Computed values

crystal  space group  case  expt.  theory  remark  bulk modulus B<sub>0</sub> [GPa]
cubic BAs  -  +0.8% uniaxial strain parallel to [001]  unstrained BAs (cubic, F-43m): bulk modulus 142 GPa (single crystal)  PBEsol  -  138
Ge<sub>2</sub>Si  I4<sub>1</sub>/amd  -  -  PBEsol  -  77
half-Heusler NbCoSb  F-43m  -  -  PET-OMAD-S (machine-learned potential)  -  154
NbAl  I4<sub>1</sub>/amd  -  -  PET-OMAD-S (machine-learned potential)  -  134
B1 CaTe  -  -2% biaxial strain parallel to (111)  CaTe (Fm-3m): bulk modulus 41.8 GPa (high-pressure X-ray diffraction)  PBEsol  -  45
TiAg2In  Fm-3m  -  -  PET-OMAD-S (machine-learned potential)  -  109
zinc-blende AlAs  F-43m  +1% uniaxial strain parallel to [111]  unstrained AlAs (cubic, F-43m): bulk modulus 78 GPa  PBEsol  -  70
HgBe2S3  P3m1  -  -  PBEsol  -  78
TlBiS<sub>2</sub>  R-3m  -  bulk modulus 37.6 GPa  PBEsol  -  48
ordered Nb<sub>0.75</sub>Ta<sub>0.25</sub>N  P-6m2  -  -  PET-OMat-S (machine-learned potential)  -  331
O3-NaRhO2  R-3m  +2% biaxial strain in the (11-20) plane  -  PBEsol  -  114
Ba<sub>2</sub>SrAl<sub>3</sub>Ge<sub>3</sub>H<sub>3</sub>  R3  -  -  PBE  -  47
Ca<sub>4</sub>Se<sub>3</sub>O  Pm-3m  -  -  LDA  -  64
zinc-blende GaAs  F-43m  -  bulk modulus 75.5 GPa  PET-OMAD-S (machine-learned potential)  -  64
VMoC  P3m1  -  -  r2SCAN  -  260
MgO  Fm-3m  at 4.5 GPa  MgO (Fm-3m) at ambient pressure: bulk modulus 164 GPa  PBEsol  -  176
PtAgCu<sub>2</sub>  I-4m2  -  -  r2SCAN  -  166
LaMgBN  P4/nmm  -  -  PBEsol  -  99
rock-salt PbSe  Fm-3m  -  bulk modulus 54 GPa (clausthalite)  GFN1-xTB (tight binding)  -  97
rock-salt LaTe  Fm-3m  -  bulk modulus 55 GPa  PBE  -  58
NiCuAl<sub>2</sub>  R3m  -  -  EAM (force field)  doubtful: it relaxed to a cell whose proportions differ from the given one's by over 8%  81
antifluorite Mg2Ge  Fm-3m  at 1.5 GPa  Mg2Ge (Fm-3m) at ambient pressure: bulk modulus 54.6 GPa (Voigt average from measured stiffnesses)  PBE  -  56
elpasolite K<sub>2</sub>NaScF<sub>6</sub>  Fm-3m  -  -  CHGNet 0.3.0 (machine-learned potential)  -  37
VWC  Pmn2<sub>1</sub>  -  -  r2SCAN  -  303
Heusler HfNi<sub>2</sub>Al  -  -  -  PBEsol  -  174
Al<sub>2</sub>GaN<sub>3</sub>  Immm  -  -  PBEsol  -  254
BV<sub>2</sub>  P-3m1  -  -  r2SCAN  -  194
TiNbMoAl  F-43m  -  -  r2SCAN  -  173
RbLiSe  P4/nmm  -  -  PET-OMAD-S (machine-learned potential)  -  23
ScAg<sub>4</sub>  I4/m  -  -  PBEsol  -  113
B2 LiMg  Pm-3m  -  -  PET-OMAD-S (machine-learned potential)  -  25
sphalerite ZnTe  -  -  bulk modulus 50 GPa  PBEsol  -  51